Simulation summary

Within r2SCAN, Pb5S2SeTe2 in #107 ((110) in-plane biaxial strain of +2%) is found to have a strain energy per atom of 6.552 meV atom⁻¹ and an average in-plane stress (tensile positive) of 1.613 GPa.
CsOsBr6 in #166 (at a pressure of 4 GPa) was studied in PBEsol (remark: doubtful: a missing or small moment may come from starting with too little spin, or none), where its magnetic moment equals 0.13 Bohr magnetons per atom.
SrMnZnAs in #129 was studied in HSE06, where its electronic DOS in a window of about ±0.2 eV centered on the Fermi energy equals 0.394 states/eV per atom, its spin polarization near EF equals -33.86 % and its max. atomic spin moment ms equals 4.413 Bohr magnetons.
Lu3CAs in #63 was studied in r2SCAN, where its V/N equals 19.8 Å³ per atom.
Sr4Ni3AuIn4 in Pm was studied in MACE-MPA-0 (machine-learned potential), where its bulk modulus K equals 43 GPa.
18R-zinc sulphide was studied in PBEsol, where its median optical transition energy E_med equals 6.153 eV.
Within PBEsol, Ba2FePtN in #123 (at a pressure of 4 GPa) (remark: doubtful: differences from other cells or methods may come from unequal k-meshes, smearings or other settings) is found to have a max. atomic spin moment ms of 1.980 Bohr magnetons.
Mg2AgO6Cl in R3 was studied in r2SCAN, where its ρ_calc equals 3.732 g/cc, its mean nearest-neighbour (NN) spacing equals 1.773 Å, its a equals 5.317 Å, its unit cell dimension c equals 15.70 Å and its mean bond length between the Cl site and its 6 nearest neighbours equals 2.173 Å.
Ru7Co in Fm-3m (+0.8% biaxial strain in the (001) plane) was studied in LDA, where its calculated bandgap equals 0.00 eV.
In6P4AsSb in #156 ((0001) in-plane biaxial strain of -3%) was studied in r2SCAN, where its a equals 4.135 Å, its unit cell dimension c equals 21.46 Å, its ρ_calc equals 5.276 g/cc, its mean nearest-neighbour (NN) spacing equals 2.568 Å, its d_min(In–first shell) equals 2.543 Å and its distance from indium to the furthest atom in its first coordination sphere equals 2.818 Å.
ZrTa3Pt2Ge4 in #1 (P1 ordering, 44% unlike pairs) was studied in r2SCAN, where its electronic DOS in a window of about ±0.4 eV centered on the Fermi energy equals 0.354 states/eV per atom and its energy relative to the Cm ordering equals -2.986 meV atom⁻¹.
BaLaTi2N5 in #123 was studied in r2SCAN, where its V/N equals 14.3 Å³ per atom.
RbAgSiBr6 in #149 was studied in r2SCAN (remark: doubtful), where its direction-averaged hole mass mh (harmonic mean) equals 3.541 m0.
GeSi7C2 in #160 ((11-20)-plane biaxial strain: -1.5%, cell clamped out of plane) was studied in r2SCAN, where its electronic DOS in a window of about ±0.2 eV centered on the Fermi energy equals 0.070 states/eV per atom, its strain energy per atom equals 7.277 meV atom⁻¹ and its average in-plane stress (tensile positive) equals -4.793 GPa.
RnF3 in #14 (same cell size and shape as XeF3) was studied in r²SCAN+D3(BJ) (remark: doubtful), where its direction-averaged hole mass mh (harmonic mean) equals 4.643 m0.
Within r2SCAN, AlGa4NP4 in R3m (-3% biaxial strain in the (0001) plane) is found to have a V/N of 17.4 Å³ per atom.
CsMnBr3 (cesium manganese tribromide) in #194 was studied in PBEsol+U (remark: not the ground state), where its max. atomic spin moment ms equals 4.639 Bohr magnetons. Experiment gives it an ordered moment of 3.3 μB (for Mn, extrapolated to 0 K, by neutron scattering).
Within PBEsol, CdSn2As2 in #166 is found to have a calculated bandgap of 0.00 eV.
WC-type zirconium monotelluride was studied in LDA, where its calculated bandgap equals 0.00 eV.
Within r2SCAN, Zr4C3 in R-3m is found to have a bulk modulus K of 163 GPa.
Within optB88-vdW, Se (selenium) in #67 (at a pressure of 6 GPa) is found to have an electronic DOS in a window of about ±0.4 eV centered on the Fermi energy of 0.547 states/eV per atom.
LaTaO4 in I41/amd was studied in vdW-DF-cx, where its electron effective mass m* equals 0.75 m0.
Within PBEsol, NbSi5C6 in #115 is found to have an elastic tensor component C33 of 362.3 GPa, an elastic tensor component C44 of 119.6 GPa, a Poisson's ratio (Voigt–Reuss–Hill average) of 0.270, a longitudinal wave velocity of the polycrystalline aggregate of 9.775 km/s, a vt (polycrystal) of 5.488 km/s and an elastic-constant Debye temperature TD of 818.6 K.
CsNa2NbO4 in I-42m was studied in PBEsol, where its ΔEf equals -2.25 eV atom⁻¹.